{"formula": "indium mononitride", "experiment": "formation enthalpy = -4.2 kcal/mol (298 K)", "xc": "PBE", "formation enthalpy [eV atom⁻¹]": 0.10}
{"formula": "cubic ordered Ta0.5Nb0.5Mn2", "sg": "F-43m, no. 216", "xc": "SevenNet-0 (machine-learned potential)", "frequency of the lowest Γ-point optical mode (negative values denote imaginary frequencies) [cm⁻¹]": 42.90}
{"formula": "germanium(II) selenide", "case": "ultrathin sheet", "xc": "HSEsol", "calculated energy gap [eV]": 1.07}
{"formula": "orthorhombic ordered Ta0.5Nb0.5O2", "sg": "Cmmm, no. 65", "xc": "PW91", "density of states within about 0.2 eV of the Fermi energy [states/eV per atom]": 0.502}
{"formula": "monoclinic Co2OF2", "sg": "C2/m, no. 12", "xc": "r2SCAN", "calculated energy gap [eV]": 0.42}
{"formula": "cotunnite hafnium(IV) oxide", "sg": "Pnma, no. 62", "experiment": "HfO2 (P21/c): volume = 11.53 Å³/atom (diffraction)", "xc": "PET-MAD-S 1.6 (machine-learned potential)", "atomic volume [Å^3/atom]": 9.9}
{"formula": "gallium mononitride", "case": "[0001] axis strained uniaxially by -0.5%", "xc": "PBEsol", "remark": "doubtful", "average Poisson strain [%]": 0.099}
{"formula": "rhombohedral Mg2TiSiO6", "sg": "R3, no. 146", "xc": "RPBE", "atomic volume [Å^3/atom]": 10.1}